DFT results

1. Sn<sub>7</sub>Ge<sub>3</sub>O<sub>20</sub> [#13]: DFT (r2SCAN) average volume per atom 11 A^3/atom
2. Ga<sub>2</sub>IrNiAc [#129]: DFT (LDA) crystal density 11.45 g cm⁻³, energy relative to competing phases 1 meV per atom, density of states at the Fermi level 0.49 per eV per atom
3. CrTi<sub>3</sub>C<sub>4</sub> [#139]: DFT (r2SCAN) net magnetic moment μ 0.0 μB per atom
4. Ba2FeS4 [Pnma]: r²SCAN+rVV10 largest atomic magnetic moment 3.09 Bohr magnetons, magnetization 0.00 T, magnitude of the spin polarisation P at the Fermi energy 0.00 %, lowest energy among non-FM spin configurations, referenced to FM -25 meV per magnetic atom
5. Y4Pt9Al24 [Amm2], (010) surface: DFT (r2SCAN) vacuum work function 4.3 eV
6. V<sub>2</sub>Cu<sub>3</sub>Rb<sub>2</sub>CsO<sub>8</sub> [#166]: DFT (r2SCAN) average volume per atom 18 A^3/atom
7. Ti<sub>24</sub>N<sub>31</sub> [#65]: DFT (r2SCAN) modulus of rigidity (G) 88 GPa, tensile modulus 224 GPa
8. Hf5BSb3 [P63/mcm], (11-20) surface: DFT (r2SCAN) surface energy per unit area 1.2 J/m²
9. Li2VF6 [Pnma], (110) surface: HSE06, as a correction to r²SCAN+rVV10 ionisation energy calculated with HSE06 9.22 eV, depth of the HSE06 conduction band edge below the vacuum level at the most stable surface 5.78 eV
10. VNb<sub>10</sub>CrAsTe<sub>15</sub> [#6]: DFT (r2SCAN) net magnetic moment μ 0.1 μB per atom
11. GaTi<sub>6</sub>Ge<sub>5</sub>Sb<sub>4</sub>Te<sub>2</sub> [#25]: DFT (r2SCAN) average volume per atom 20 A^3/atom
12. PtPbTeO<sub>6</sub> [#163]: DFT (r2SCAN) net magnetic moment μ 0.0 μB per atom
13. Re<sub>2</sub>TiNi<sub>2</sub>TeO<sub>14</sub> [#146]: r²SCAN+U+rVV10 net magnetic moment μ 0.0 μB per atom
14. AlTi<sub>6</sub>C<sub>4</sub> [#63]: DFT (r2SCAN) bulk modulus K 191 GPa
15. SeO2 [P41212]: r²SCAN+rVV10 average volume per atom 14 A^3/atom; vs experiment: SeO2 (P42/mbc): volume 14.65 Å³/atom (173 K, diffraction)
16. BiCaO<sub>2</sub>Cl [#107]: r²SCAN+rVV10 crystal density 5.78 g cm⁻³, energy relative to competing phases 19 meV per atom, cohesion energy 4.63 eV per atom
17. ZrHf<sub>2</sub>O<sub>6</sub> [#14]: hybrid DFT (HSE06) net magnetic moment μ 0.0 μB per atom
18. GaIn<sub>3</sub>Zn<sub>4</sub>As<sub>4</sub>Te<sub>4</sub>(2-10) [#1]: r²SCAN+rVV10 surface energy per unit area 0.6 J/m²
19. AgS<sub>2</sub> [#57]: r²SCAN+rVV10 crystal density 4.19 g cm⁻³, energy relative to competing phases 130 meV per atom, cohesion energy 3.07 eV per atom, density of states at the Fermi level 0.41 per eV per atom
20. W<sub>3</sub>Fe<sub>2</sub>O<sub>12</sub> [#60]: r²SCAN+U average volume per atom 17 A^3/atom
21. Tl<sub>4</sub>SiCS<sub>6</sub> [#2]: evGW0 calculated band gap 2.8 eV
22. SnSe<sub>2</sub> [#62]: hybrid DFT (HSE06) calculated E<sub>g</sub>^dir 0.81 eV, calculated band gap including spin-orbit coupling 0.67 eV; vs experiment: SnSe2 (P-3m1): band gap 1.2 eV (300 K, optical absorption); SnSe2 (phase not stated): smallest direct gap 1.97 eV (single crystal, 77 K, allowed direct transitions, n-type, optical absorption)
23. Ni7GaO12 [R3], (10-14) surface: DFT (r2SCAN) surface energy per unit area 1.2 J/m²
24. In<sub>3</sub>Te<sub>4</sub>Se [#166]: r²SCAN+rVV10 E<sub>f</sub> -0.3 eV per atom